3R-NbS$_2$, under uniaxial strain of +3% in the [11-20] direction
functional: r2SCAN+rVV10
Fermi-surface average of v$_F$: 2.209 10⁵ m/s

RuPtPdCu (F-43m)
functional: GGA-PBEsol
minimum optical phonon frequency ω$_{min}$ at the Γ point (imaginary modes negative): 120.2 1/cm

CSe (Pnma)
functional: r2SCAN+D3(BJ)
calculated minimum vertical band gap: 2.722 eV

orthorhombic Lu$_2$O$_3$ (Cmcm, orthorhombic), biaxial ε$_∥$ = -2%, (010) plane
functional: r²SCAN
V/N: 12.3 Å³ per atom
expt.: unstrained Lu2O3 (I213): volume = 13.94 Å³/atom (diffraction)

rhombohedral RuGaCl$_6$ (R-3, rhombohedral)
functional: HSE
V/N: 21.0 Å³ per atom

TiCu3 (Pm-3m), on the lattice of TiPd3
functional: r²SCAN
density of states N(E) averaged over approximately E$_F$ ± 0.2 eV: 1.276 states/eV per atom
Fermi-surface average of v$_F$: 2.615 10⁵ m/s
spin polarization near E$_F$: 47.47 %
C12: 82.11 GPa
C44: 26.42 GPa
largest atomic spin magnetic moment: 1.151 μB

rhombohedral TlIF$_6$ (R-3m, rhombohedral)
functional: WC
calculated energy band gap: 3.54 eV

MgGeN2 (R-3m)
functional: PET-OMat-S (machine-learned potential)
ΔE$_f$: 0.05 eV/atom